Simulation summary

* Hf2ZrC2N [No. 164]: PET-OMAD-S (machine-learned potential) elastic constant C44 183.4 GPa, Poisson's ratio (Hill average) 0.219, longitudinal speed of sound in a polycrystal 6.395 km/s, transverse speed of sound in a polycrystal 3.836 km/s, elastic Debye temperature 549.8 K
* CaMg2As2 [No. 164], ε_biax = +1.5% in the (0001) plane, all other strains zero: HSE06@PBE computed smallest direct gap 2.176 eV
* AlB2-type ScB2 [No. 191]: DFT-r2SCAN volume 10.1 Å³ per atom [experiment: volume = 10.08 Å³/atom (diffraction)]
* 2H delafossite CuGaO2: DFT (LDA) mean electron effective mass 0.47 electron masses
* MgZnO2 [R3m]: rigid-ion Morse (force field) (remark: without LO-TO splitting) highest zone-center phonon frequency 647 cm⁻¹
* NbSiC2 [No. 156]: DFT-PBEsol (remark: doubtful) resistivity at 300 K 107.0 μΩ cm
* Hf2WCN2 [No. 156], with the lattice vectors of Nb2WCN2: DFT-r2SCAN density of states within about 0.2 eV of the Fermi level 0.449 states/eV per atom, Drude plasma energy (mean over directions) 4.022 eV, Drude plasma energy (in the basal plane) 4.741 eV, Drude plasma energy (along c) 1.894 eV, resistivity times mean free path, ρλ (mean over directions) 12.01 10⁻¹⁶ Ω m², resistivity times mean free path, ρλ (in the basal plane) 8.769 10⁻¹⁶ Ω m²
* InGaN2 [No. 115], ε_[001] = -2.4%, uniaxial: HSE06@PBE computed smallest direct gap 1.424 eV [experiment: In0.5Ga0.5N (alloy, wurtzite, P63mc): band gap = 1.75 eV (film, 295 K, optical absorption)]